revTPSS predicts that rock-salt TiC has a DOS within ~0.2 eV of EF of 0.147 states/eV per atom.

rigid-ion Morse (force field) predicts that Ba2ZrTiO6 [P4/mmm] (at 4 GPa) has a V/N of 13 Å³ per atom.

PBEsol gives a 2D form of NiCrBr6 a DOS within ~0.2 eV of EF of 0.764 states/eV per atom, a DOS spin polarization near EF of -75.08 % and a highest spin magnetic moment among all atomic sites of 2.655 μ_B.

vdW-DF2 gives SnHg2Se2Te [P3m1] (1.5 GPa) a DOS within ~0.2 eV of EF of 0.228 states/eV per atom.

PBE+D3(BJ) predicts that Ga4TeSeS2 [P3m1] (+1.6% biaxial strain in the (0001) plane, other dimensions held) has a calculated band gap of 0.4 eV.

PBE+D3(BJ) gives W3ReSSe7 [P3m1] a V/N of 19 Å³ per atom.

PW91 predicts that cubic HfPbO3 has a me* of 0.27 m_0.

r2SCAN predicts that GeSi2C2Sn [Imm2] (biaxially strained by +1.5% in the (010) plane, cell otherwise fixed) has an average nearest-neighbor distance of 2.063 Å, a shortest Sn–neighbor distance in the first coordination shell of 2.429 Å and a maximum first-shell bond length around tin of 2.429 Å.

rSCAN gives ScGaSb2 [P3m1] a me* of 0.69 m_0.

LDA predicts that Ge4SSe2Te [Pm] (-2.25% [010] uniaxial strain) has a harmonic average of the effective mass of holes over crystal directions of 0.319 m_0.

LDA gives TiZr3N4 [Imma] a calculated band gap of 0.0 eV.

PBEsol predicts that NbFePb2O6 [P4/mmm] (biaxially strained by +1.5% in the (100) plane, cell otherwise fixed) has a calculated band gap of 0.0 eV. In experiments on unstrained PbFe0.5Nb0.5O3 (perovskite, Cm), the band gap is 2.67 eV (ceramic).

PBE gives rutile FeF2 (uniaxial [001] strain of +1%, laterally clamped) a highest spin magnetic moment among all atomic sites of 3.608 μ_B, an E(ε) − E(0) of 0.312 meV atom⁻¹ and a uniaxial stress (tension positive) of 1.504 GPa. Measurements on unstrained FeF2 (P42/mnm) find an ordered moment of 4 μB (for Fe, 23 K).

PET-OMat-S (machine-learned potential) gives LaGe2 [P6/mmm] (remark: without LO-TO splitting) a highest optical phonon frequency at Γ of 180 1/cm.

TPSS gives Hf2CN [Pm] a DOS within ~0.4 eV of EF of 0.218 states/eV per atom.

PBE predicts that SbGaSeTe2 [R3m] has a DOS within ~0.2 eV of EF of 0.175 states/eV per atom.